{"compound": "TaWC₂", "space_group": "#166", "method": "DFT-PBEsol", "V/N [Å3/atom]": 10.5}
{"compound": "BiSbTe₃", "system": "2D sheet, ε_biax = +1% in plane", "method": "DFT-PBEsol", "remark": "without LO-TO splitting", "highest-frequency Γ mode without LO–TO splitting [cm^-1]": 166}
{"compound": "WSb₂", "space_group": "#12", "method": "DFT-r2SCAN", "mean distance d_avg of the 9 nearest atoms from the W site [Å]": 2.885}
{"compound": "InAlPSb", "space_group": "P3m1", "system": "-3% biaxial strain in the (11-20) plane", "method": "PW91", "calculated band-gap energy [eV]": 0.00}
{"compound": "Sr₂CeWS₆", "space_group": "#123", "method": "SevenNet-0 (machine-learned potential)", "V/N [Å3/atom]": 25.7}
{"compound": "ScTaO4", "space_group": "Pmn21", "method": "DFT-PBEsol", "heat of formation [eV/atom]": -3.14}
{"compound": "Ba₂ZrPbO₆", "space_group": "#225", "method": "optB88-vdW", "V/N [Å3/atom]": 15.7}
{"compound": "WMoSe4", "space_group": "P-6m2", "system": "+2.4% biaxial strain in the (0001) plane", "lab value": "unstrained WMoSe4 (alloy, P63/mmc): smallest direct gap 1.56 eV (optical absorption at room temperature)", "method": "GFN1-xTB (tight binding)", "calculated lowest direct band-gap energy E_dir [eV]": 1.072}